First-principles data

Crystal; Space group; Case; Method; Remark; Result; experiment
CaI2; -; sheet; HSE06; -; "calculated widest gap near the Fermi level 5.084 eV; calculated gap between filled and empty levels 5.084 eV"; -
ordered In0.875Ga0.125Se0.75S0.25; Pm; neutral interstitial O atom, calculated in a cell of 32 atoms; r²SCAN+D3(BJ); -; largest shift of a host atom 0.622 Å; -
La8SiBi5; I-4; -; BEEF-vdW; -; density of states within about 0.4 eV of the Fermi level 0.990 states/eV per atom; -
KICl2; C2/c; -; HSE06; -; calculated smallest direct gap 3.454 eV; -
stannite Cu2ZnSnSe4; -; Hf substituting for Sn, 1 in every 5 substituted; r²SCAN; -; "calculated widest gap near the Fermi level 0.233 eV; calculated gap between filled and empty levels 0.233 eV"; undoped Cu2ZnSnSe4 (I-4): band gap = 1.0 eV (direct)
MnRuFeGa; R3m; neutral Ga vacancy, calculated in a cell of 32 atoms; BEEF-vdW; -; "density of states within about 0.4 eV of the Fermi level 0.895 states/eV per atom; spin polarisation near the Fermi level -13.14 %; net spin moment of the cell 1.989 μB; largest spin moment on one atom 2.538 μB"; -
Ga6P2AsSb3; P3m1; Si substituting for Sb (site 2 of 3), 1 in every 9 substituted; TPSS; -; calculated gap between filled and empty levels 0.000 eV; -
Fe4ZnGa; C2/m; (100) surface, 3.5 Å film; MACE-MPA-0 (machine-learned potential); -; surface energy 2.25 J/m²; -
CaPdZn2Ge(100) surface; Imm2; d_slab = 4.1 Å; r²SCAN; -; work function 3.91 eV; -
wurtzite ZnTe; -; Na substituting for Zn, 1 in every 18 substituted; PBEsol; -; "calculated widest gap near the Fermi level 1.217 eV; calculated gap between filled and empty levels 0.000 eV"; ZnTe (P63mc): band gap = 2.3 eV (nanostructure, micro-photoluminescence of single nanowires at room temperature)
Pt5Au(110) surface; P4/mmm; d_slab = 5.9 Å; HSE06; -; work function 5.65 eV; -
GaAl2AsSb2; I-4m2; -; PET-OMAD-S+D3(BJ) (machine-learned potential); -; bulk modulus 60 GPa; -
Ca2CuO3; Immm; Pt substituting for Cu, 11.1% Pt substitution; HSE06; -; density of states within about 0.4 eV of the Fermi level 0.067 states/eV per atom; -
RbAlS2; Ama2; -; SevenNet-0+D3(BJ) (machine-learned potential); -; lowest optical phonon at the zone centre (negative if imaginary) 38.19 cm⁻¹; -
Sr4Ca3; I4/mmm; (110) surface, 9.7 Å film; r²SCAN+SOC; doubtful: it includes the strain energy of another functional's geometry; surface energy 0.42 J/m²; -
Zr3RhCo2Ga3; -; thin (10-10)-oriented layer, thickness ≈ 12 Å, indices referred to the ordered cell; HSE06; -; calculated band gap 0.00 eV; -
La2CuO4; Cmce; Te substituting for Cu, 1 in 4; HISS; -; density of states within about 0.4 eV of the Fermi level 0.086 states/eV per atom; -
MgI2; R-3m; isolated sheet, 2-layer-thick film; rVV10; -; calculated band gap 3.37 eV; -
Pb3Sn2SeTe4(100) surface; Imm2; d_slab = 8.9 Å; LDA; -; electron affinity 4.20 eV; -
LaY4In5; P4/mmm; Zr substituting for Y (site 1 of 2), 1 in 16; HSE06; -; density of states within about 0.4 eV of the Fermi level 0.471 states/eV per atom; -
BS2; P2_1/c; Si substituting for B (site 1 of 2), 1 in every 16 substituted; r²SCAN+D3(BJ); -; "lattice constant a 6.833 Å; lattice constant b 10.59 Å; lattice constant c 7.619 Å; mean distance from the doped site to its 3 nearest neighbours 2.144 Å; change in volume per atom -0.404 %"; -
Ca4Pd3PtIn2; P1; -; PBEsol; -; bulk modulus 68 GPa; -
Mg3In; P6_3/mmc; Pb substituting for In, 1 in every 12 substituted; rVV10; doubtful: it includes the strain energy of another functional's geometry; substitution energy 0.24 eV; -
CsAuSe2S; C2/c; (001) surface, 3.5 Å film; HSE06; -; calculated smallest direct gap 3.122 eV; -